{"formula": "Nb2S5", "sg": "No. 139", "xc": "SevenNet-0 (machine-learned potential)", "C44 [GPa]": 8.72}
{"formula": "Ga3V3N8", "sg": "No. 174", "case": "-2% isotropic strain within the (0001) plane", "xc": "GGA-PBEsol", "out-of-plane strain ε_⊥ for the (0001) orientation [%]": 1.572}
{"formula": "Pb5CdS6", "sg": "No. 12", "xc": "GGA-PBEsol", "remark": "doubtful", "electron band mass [m_0]": 0.20}
{"formula": "Sr2MnFeO6", "sg": "No. 123", "case": "+0.75% [110]/[001] shear strain", "xc": "GGA-PBEsol", "net magnetization [μB per atom]": 0.66}
{"formula": "CaCdF4", "sg": "No. 166", "case": "at the lattice parameters of PbCdF4", "xc": "GGA-PBEsol", "theoretical direct band gap [eV]": 3.926}
{"formula": "HfNb4C2N3", "sg": "No. 160", "xc": "WC", "remark": "doubtful: it includes the strain energy of another functional's geometry", "heat of formation [eV per atom]": -1.10}
{"formula": "calcium titanium oxide (CaTiO3)", "sg": "No. 160", "measured": "CaTiO3 (Pnma): volume 11.18 Å³/atom (diffraction)", "xc": "rigid-ion Morse (force field)", "remark": "doubtful", "cell volume per atom [Å³ per atom]": 11.4}
{"formula": "ZrHf3N4", "sg": "No. 166", "xc": "GGA-PBE", "cell volume per atom [Å³ per atom]": 11.8}
{"formula": "CoFe", "sg": "Pm-3m", "case": "-2% uniaxial strain along [111]", "measured": "unstrained CoFe (Pm-3m): volume 11.66 Å³/atom (diffraction)", "xc": "GGA-PBEsol", "cell volume per atom [Å³ per atom]": 10.8}
{"formula": "Sr2NbTiO6", "sg": "No. 123", "xc": "GGA-PBEsol", "cell volume per atom [Å³ per atom]": 12.4}
{"formula": "m-hafnium dioxide", "measured": "band gap 6.0 eV (monoclinic, approximate)", "xc": "GGA-PBEsol", "theoretical bandgap [eV]": 3.92}
{"formula": "8H-SiC", "sg": "P63mc", "case": "-0.8% biaxial strain in the (0001) plane", "measured": "unstrained SiC (alpha, wurtzite, P63mc): electron mass 0.6 m_e (300 K)", "xc": "PBE+D3", "electron band mass [m_0]": 0.38}
{"formula": "InGa3S4", "sg": "No. 156", "xc": "PBE+D3(BJ)", "electron band mass [m_0]": 0.18}
{"formula": "Al2PAs", "sg": "No. 8", "xc": "r²SCAN", "cell volume per atom [Å³ per atom]": 21.6}
{"formula": "NaCl-type lanthanum mononitride", "case": "under uniaxial strain of -2.4% in the [001] direction", "measured": "unstrained LaN (Fm-3m): volume 18.62 Å³/atom (diffraction)", "xc": "GGA-PBEsol", "cell volume per atom [Å³ per atom]": 17.9}
{"formula": "WZrS3Se", "sg": "No. 156", "case": "+2.4% isotropic strain within the (0001) plane", "xc": "r2SCAN+D3(BJ)", "a [Å]": 3.474, "lattice parameter c [Å]": 12.34, "crystal density [g/cm^3]": 5.795, "mean nearest-neighbor separation [Å]": 2.532, "min. Se–1NN distance [Å]": 2.581, "first-shell Se bond distance (max.) [Å]": 2.581}